Computed values

r2SCAN+SOC gives a (010)-oriented surface of TiTaSi4 (#38) (slab thickness = 3.5 Å) (remark: doubtful: it includes the strain energy of another functional's geometry) a surface energy per unit area of 2.10 J/m².

DFT-LDA predicts that a (100)-oriented surface of CoNiSi4 (#129) (slab thickness = 5.6 Å) has a vacuum work function of 5.12 eV.

DFT (PBEsol) predicts that a substitutional Hf impurity at the Nb site (site 1 of 2) in TaNbSi4 (#3) (1 in every 6 substituted) has a N(E) within ~0.4 eV of EF of 0.301 states/eV per atom.

DFT (PBE) gives a substitutional Cd impurity at the Cr site in CuAlCr4S8 (#119) (1 in every 8 substituted) a unit cell dimension a of 7.102 Å, a lattice parameter c of 10.03 Å, an avg. dopant–NN distance (6 neighbors) of 2.620 Å and a relative change in mean atomic volume of 2.271 %.

rev-vdW-DF2 predicts that ZrBr (R-3m) has an atomic volume of 25.2 Å³/atom. When it is measured, the volume is 24.86 Å³/atom (diffraction).

DFT (PBE) predicts that B substituting for C (site 2 of 2) in Si2CGe (P3m1) (12.5% B) has a unit cell dimension a of 3.491 Å, a lattice parameter c of 11.95 Å, an avg. dopant–NN distance (4 neighbors) of 2.062 Å and a relative change in mean atomic volume of 1.034 %.

PBE+D3 predicts that a (010)-oriented surface of Al2Cu (#63) (slab thickness = 17.5 Å) has a vacuum work function of 4.38 eV.

r2SCAN meta-GGA predicts that a neutral missing Cd atom in CdHgTe2 (#156) (36-atom supercell, referenced to the pure elements) has a defect formation enthalpy ΔHf of 2.51 eV.

HSE06@PBE predicts that InGa3O6 (#8) has a theoretical widest gap in the density of states around EF of 3.285 eV and a theoretical gap between the highest occupied and lowest unoccupied levels of 3.285 eV. Experiment gives (In0.25Ga0.75)2O3 (alloy) a band gap of 4.55 eV (PLD film).

DFT (PBEsol) predicts that a (001)-oriented surface of rutile OsO2 (slab thickness = 11.2 Å) has a surface energy per unit area of 2.29 J/m².

DFT (PBE) gives TaP2 (#12) (remark: doubtful: it includes the strain energy of another functional's geometry) a formation energy from the elements of -0.70 eV per atom.

DFT (PBEsol) predicts that FeB-type TiSi (Pnma) has an atomic volume of 14.5 Å³/atom.

r2SCAN meta-GGA gives a substitutional Ga impurity at the Ge site (next to 2 Ge and 2 Si) in CGe4Si7 (#8) (dopant: Ga, 12.5%) a N(E) within ~0.4 eV of EF of 0.106 states/eV per atom.

r2SCAN meta-GGA gives the (100) surface of WMo5 (C2/m) (11.5 Å film) a surface energy per unit area of 3.18 J/m².

DFT (PBEsol) gives the (10-10) surface of CdS (P63/mmc) (13.2 Å film) an ionisation energy of 5.75 eV. When CdS (P63mc) is measured, the ionisation energy is 7.21 eV.

DFT-LDA gives β-Y2Si2O7 (#12) a theoretical bandgap of 4.61 eV.